Simulation summary

formula; symmetry; system; functional; remark; result; measured
YCl; R-3m, no. 166; 2D sheet, 3L; PBE+D3(BJ); -; workfunction 4.77 eV; -
Sc5InN6; C2/m; (100) surface, 9.6 Å film; PBEsol; -; γ_surf 2.78 J/m²; -
wurtzite CdS; -; -; PBEsol; -; "unit-cell parameter a 4.130 Å; c 6.721 Å; ρ 4.834 g/cm3; mean distance to the closest neighbouring atom 2.525 Å; S–neighbour distance averaged over the 4 closest atoms 2.526 Å"; a = 4.135, c = 6.712 Å (298 K, powder X-ray diffraction), density = 4.8 g/cm³ (hexagonal)
In2MoO6; P42/mnm; (001) surface, 4.8 Å film; r2SCAN; -; calculated electronic band gap 1.54 eV; -
KLiTaNbO6; R3; Sr substituting for K, 1 in 4; PBEsol; doubtful; energy of substitution -2.03 eV; -
NbW2S6; -; 2D sheet; PBEsol; -; DOS within ~0.4 eV of E_F 0.343 states/eV per atom; -
NbV3O10; Pm; -; MACE-MPA-0 (machine-learned potential); doubtful: it relaxed to a cell whose proportions differ from the given one's by over 8%; maximum zone-centre phonon frequency ω_max of the modelled cell 933.2 cm⁻¹; -
ordered Hf0.5Ti0.5O2; P21, no. 4; neutral Ti vacancy (VTi), 24 atoms per supercell; HSE06; -; "calculated widest band gap in the vicinity of the Fermi level 1.797 eV; calculated HOMO-LUMO gap 0.493 eV; total magnetization of the cell 4 μB; highest spin magnetic moment among all atomic sites 0.864 μB"; Hf0.5Ti0.5O2 (orthorhombic, Pbcn): optical gap = 3.42 eV (nanostructure, nanocrystalline sputtered film, allowed indirect transition, optical transmission)
rock-salt MnO; Fm-3m, no. 225; (001) slab, slab thickness = 17.4 Å; WC; not the ground state; net magnetic moment μ 2.28 μB/atom; -
Ge; I41/amd, no. 141; neutral F interstitial (F_{i}), biaxially strained by +1% in the (001) plane, cell of 32 atoms; GFN1-xTB (tight binding); -; DOS within ~0.4 eV of E_F 0.122 states/eV per atom; -
ordered RuP0.5As0.5; Pmc21, no. 26; (010) slab, slab thickness = 19.4 Å; PBE; -; DOS within ~0.2 eV of E_F 0.546 states/eV per atom; -
GeSi15; Cm; neutral Si vacancy (site 3 of 15), 48-atom cell, Si-rich; r2SCAN; doubtful; formation energy 3.99 eV; -